VCrSb2 (P-3m1, trigonal) by DFT-PBEsol => mean atomic volume 19.5 Å³ per atom
MoSi2 (Fm-3m) by BLYP => mean atomic volume 17.9 Å³ per atom [measured: MoSi2 (I4/mmm): volume 13.42 Å³/atom (diffraction)]